DFT results

Within DFT (LDA), NbPb2ScO6 (space group Pmm2, #25) (+1.6% strain applied along the [010] axis) is found to have a volume per atom of 13 A^3/atom.
NaInO2 (space group R-3m) (on the lattice of AgInO2) was studied in SevenNet-0 (machine-learned potential), where its lowest zone-center optical phonon frequency (negative if imaginary) equals -120.3 cm⁻¹.
Within MACE-MPA-0 (machine-learned potential), SnCoAg2 (space group Fm-3m, #225) (remark: without LO-TO splitting) is found to have a maximum zone-center phonon frequency (no LO-TO splitting) of 158 cm⁻¹.
Within optB88-vdW, NbTaO5 (space group P2/m, #10) (+1.2% isotropic strain within the (001) plane) (remark: doubtful) is found to have a directionally averaged hole effective mass (harmonic mean) of 4.726 m0.
Au2LiSb2 (space group I4/mmm, #139) was studied in PET-OMat-S (machine-learned potential), where its volume per atom equals 25 A^3/atom.
Within HSE06@PBE, Bi2O2Se (space group I4/mmm, #139) (-2.4% strain applied along the [001] axis) is found to have a calculated minimum direct energy gap of 2.145 eV.
Within DFT-PBE, trigonal Te (space group P3121) is found to have a calculated E_gap of 0.2 eV. In the lab, it shows a band gap of 0.33 eV.
beta-tin Ge was studied in PET-OMat-S (machine-learned potential), where its volume per atom equals 19 A^3/atom. In experiments on Ge (Fd-3m), the volume is 22.63 Å³/atom (diffraction).
Within DFT-r2SCAN, ordered Ge0.25Si0.75O2 (space group P-4m2, #115) is found to have a heat of formation of -2.7 eV/atom.
Within rev-vdW-DF2, orthorhombic PtSi (space group Pnma, #62) (pressure: 12 GPa) is found to have a D(E) averaged from about 0.2 eV below to about 0.2 eV above EF of 0.227 states/eV per atom.
Al6PAs3Sb2 (space group P3m1, #156) (+1.6% equibiaxial strain in (10-10), other strain components zero) was studied in DFT-PBE (remark: doubtful: the gap is so narrow that the bands may be inverted), where its me* equals 0.11 m0.
LuNaSSe (space group I41md) (+1% uniaxial strain along [110]) was studied in PBE0+D3(BJ)-ATM, where its calculated minimum direct energy gap equals 3.580 eV.
HgCd5S6 (space group P3m1, #156) (under +3.38% shear between [0001] and [11-20]) was studied in GLLB-SC, where its me* equals 0.15 m0.
Bi3Zr5P (space group P6_3/mcm, #193) was studied in MACE-MPA-0 (machine-learned potential) (remark: without LO-TO splitting), where its maximum zone-center phonon frequency (no LO-TO splitting) equals 327 cm⁻¹.
Ga3Al3N5As (space group Cm) (+2% biaxial strain in the (001) plane) was studied in DFT-PBE, where its volume per atom equals 13 A^3/atom.
Within DFT-PBEsol, ZnC2Se2 (space group Pc, #7) (pressure: 6 GPa) is found to have a volume per atom of 14 A^3/atom.
NiTaSi (space group F-43m, #216) was studied in DFT-PBEsol, where its volume per atom equals 15 A^3/atom.
Within DFT-PBEsol, cubic Li2S (-2% isotropic strain within the (001) plane) is found to have a static relative permittivity of 7.
ordered Hf0.75Ti0.25Se2 (space group Pmm2, #25) was studied in DFT-PBE, where its volume per atom equals 30 A^3/atom.
NbVC2 (space group R-3m, #166) was studied in DFT-PBEsol, where its D(E) averaged from about 0.2 eV below to about 0.2 eV above EF equals 0.425 states/eV per atom and its average Fermi velocity equals 4.925 10⁵ m/s.
LuGaPAs (space group Pmm2) was studied in PET-MAD-S 1.6 (machine-learned potential), where its volume per atom equals 26 A^3/atom.
W2MoNbSe8 (space group P3m1) (at 4 GPa) was studied in rev-vdW-DF2, where its unit-cell parameter a equals 3.294 Å, its length of lattice vector c equals 24.86 Å, its mass per unit volume equals 8.444 g cm⁻³ and its average nearest-neighbor distance equals 2.543 Å.
trigonal Cr2NaK3O8 (+2% strain applied along the [0001] axis) was studied in DFT-r2SCAN, where its me* equals 5.27 m0.
B2 AuMg (space group Pm-3m) was studied in DFT-PBEsol, where its volume per atom equals 17 A^3/atom. Experimentally, it has a volume of 17.31 Å³/atom (diffraction).
A sheet of As2Se3 was studied in HSE06@PBE, where its CBM depth below vacuum equals 4.3 eV.
Pb3Hg3Zn2Se8 (space group Cmm2) was studied in DFT-r2SCAN, where its volume per atom equals 31 A^3/atom.
Within PET-MAD-S 1.6 (machine-learned potential), TaVCN (space group P4/mmm) (remark: without LO-TO splitting) is found to have a maximum zone-center phonon frequency (no LO-TO splitting) of 599 cm⁻¹.
Ca4RbAsO3 (space group P-6m2, #187) was studied in DFT-PBE, where its me* equals 0.37 m0.
Within HSE06@PBE, ordered Hf0.5Zr0.5S2 (space group P-3m1, #164) (-3% strain applied along the [1-100] axis) is found to have a calculated minimum direct energy gap of 2.454 eV.
Within DFT-PBEsol, GaInSc3N5 (space group Cm, #8) (-2.4% isotropic strain within the (001) plane) is found to have a strain energy per atom of 17.09 meV/atom and a mean in-plane normal stress in the tension-positive convention of -10.29 GPa.
Within SevenNet-0 (machine-learned potential), AlLiBa2O4 (space group P4/mmm, #123) is found to have a bulk elastic modulus of 78 GPa.
Sn3STe2 (space group P-3m1, #164) (in the unit cell of Pb3STe2) was studied in SevenNet-l3i5 (machine-learned potential), where its bulk elastic modulus equals 28 GPa.